CdBeSSe (P3m1)
functional: HSE06+D3(BJ)
calculated smallest direct gap: 2.045 eV

cubic boron nitride, -4.5% biaxial strain in the (001) plane, other dimensions held
functional: DFT-PBEsol
calculated smallest direct gap: 8.970 eV
lab value: BN (hexagonal (layered), P63/mmc): smallest direct gap = 6.42 eV (film, 300 K, photocurrent excitation spectroscopy)

GaYN₂ (P-4m2)
functional: HSE06@PBE
calculated smallest direct gap: 2.966 eV

β-lead difluoride, at 15 GPa
functional: DFT (r2SCAN)
calculated smallest direct gap: 4.909 eV
lab value: PbF2 (Fm-3m) at ambient pressure: band gap = 5.84 eV (298 K, reflectance)

VFeSb (F-43m), at 8 GPa
functional: GW (G₀W₀@PBE)
calculated smallest direct gap: 1.061 eV

sphalerite zinc telluride, +3% biaxial strain in the (001) plane
functional: DFT-PBE
calculated smallest direct gap: 0.807 eV
lab value: unstrained ZnTe (cubic, F-43m): band gap = 2.26 eV (300 K)

cubic gallium(III) phosphide, +1.5% biaxial strain in the (001) plane, other dimensions held
functional: PBEsol0
calculated smallest direct gap: 3.150 eV
lab value: unstrained GaP (F-43m): smallest direct gap = 2.8 eV

Föppl-structure lithium peroxide
functional: PBE0@PBE
calculated smallest direct gap: 5.219 eV
lab value: optical gap = 3.0 eV (powder, 295 K, UV/Vis diffuse reflectance)

antifluorite rubidium sulphide (Fm-3m), +2.25% uniaxial strain along [001]
functional: PW91
calculated smallest direct gap: 2.390 eV

wurtzite beryllium sulphide (P6₃mc)
functional: GW (G₀W₀@PBE)
calculated smallest direct gap: 6.654 eV

ScInN₂ (P-4m2), -1.2% uniaxial strain along [001]
functional: DFT-PBE
calculated smallest direct gap: 1.875 eV

B₂NAs (P-4m2), +2% biaxial strain in the (001) plane
functional: GFN1-xTB (tight binding)
calculated smallest direct gap: 2.105 eV